Computed values

compound, symmetry, functional, net magnetic moment μ [μB per atom], lab value
Cu2 O24 P6 Ti3 W1, P1, r2SCAN+U, 0.06, -
C14H32B2MnO18, P-1, r2SCAN+rVV10, 0.07, -
Mn5 Rh1 Ti6, Immm, DFT-r2SCAN, 0.28, -
K2 Np1 Se4 Sr1, P2/m, r2SCAN+rVV10, 0.00, -
As1 C2 Sb1 V4, P-6m2, DFT-r2SCAN, 0.00, -
Co1 Pd1 Pt1, C2/m, DFT-r2SCAN, 0.94, -
ordered FeIr2Ga0.5Al0.5, P4/mmm, DFT-r2SCAN, 1.14, -
Ce1 Li3 S3, R-3, DFT-r2SCAN, 0.14, -
Mg1 Ti5 Zn6, Immm, DFT-r2SCAN, 0.00, -
Mo4 V5 Zn1, P4/mmm, DFT-r2SCAN, 0.00, -
Cr1 Mn1 Zr1, Imma, DFT-r2SCAN, 0.01, -
Fe3Co, I4/mmm, DFT-r2SCAN, 2.44, "Fe0.75Co0.25 (alloy, Im-3m): saturation moment per atom = 2.45 μB (magnetization)"
Cs2CoFeSe4, Fddd, r2SCAN+rVV10, 0.00, -
C8H12N2NiO4S2, P21, r2SCAN+rVV10, 0.07, -
Nb1 Ti1 V1 W1, F-43m, DFT-r2SCAN, 0.63, -
Am2 Ce1 N3, Immm, DFT-r2SCAN, 2.16, -